Simulation summary

We ran r²SCAN on TiMnCo₄Sn₂ (P4/nmm) (superlattice with 2/2 periodicity) and found that its longitudinal sound velocity vl (polycrystalline) is 5.776 km s⁻¹, its polycrystalline shear wave velocity is 3.229 km s⁻¹ and its Debye temperature from elastic constants is 448.9 K. We ran r²SCAN on ScTi2Co (P21/m) and found that its a is 5.867 angstrom, its unit cell dimension b is 3.071 angstrom, its cell length c is 7.684 angstrom, its mass density is 4.859 g/cm^3, its mean distance to the closest neighbouring atom is 2.447 angstrom and its cell angle beta (conventional cell) is 99.74 deg. When Ti4GaCuZn6 (P2/m) (1 + 1 superlattice) is calculated with PET-OMat-S (machine-learned potential), the B0 is 102 GPa. When FeReAu₂Ga₄ (Pmm2) (superlattice with 1/1 periodicity) is calculated with GGA-PBEsol, the magnetic moment is 0.20 μ_B/atom. When a two-dimensional crystal of ordered In₀.₅Ga₀.₅Se (two monolayers in the same orientation, selenium above gallium) is calculated with SCAN (remark: doubtful), the IP is 5.55 eV. We ran AM05 on Ta₂V (P4/mmm) and found that its density of states within about 0.4 eV of the Fermi energy is 1.500 states/eV per atom. We ran r²SCAN on ordered CaSn₂Se₁.₅S₁.₅ (P2/c) (superlattice with 2/2 periodicity) and found that its formation energy per atom is -1.03 eV per atom. We ran rigid-ion Morse (force field) on germanium dioxide (I4₁/amd) and found that its atomic volume is 10.2 Å3/atom. Measurements on GeO2 (P42/mnm) find a volume of 9.20 Å³/atom (diffraction). When PbSnTe₂ (R3m) is calculated with MS-B86bl, the calculated band gap Eg is 0.33 eV. We ran MACE-MPA-0 (machine-learned potential) on MoP (P-6m2) and found that its formation energy per atom is -0.67 eV per atom. We ran GGA-PBEsol on K₂Na₂PoTe (P4/nmm) (superlattice with 2/2 periodicity) and found that its formation energy per atom is -0.91 eV per atom. When Sr₂MnZnO₂SeS (P3m1) (superlattice with 1/1 periodicity) is calculated with r²SCAN, the magnetic moment is 0.62 μ_B/atom. When Ca₂PtRhSi₂ (P4̄m2) (superlattice with 1/1 periodicity) is calculated with LAK, the atomic volume is 20.0 Å3/atom. We ran GGA-PBEsol on Ti₂Al₃Pt₃ (R3̄m) (superlattice with 1/1 periodicity) and found that its atomic volume is 14.9 Å3/atom. We ran r²SCAN on ordered Cd₀.₅Hg₀.₅Se₀.₅S₀.₅ (P3m1) (superlattice with 3/3 periodicity) and found that its calculated band gap Eg is 0.00 eV. When Ta4FeCo (I422) is calculated with GGA-PBEsol, the density of states within about 0.4 eV of the Fermi energy is 1.044 states/eV per atom.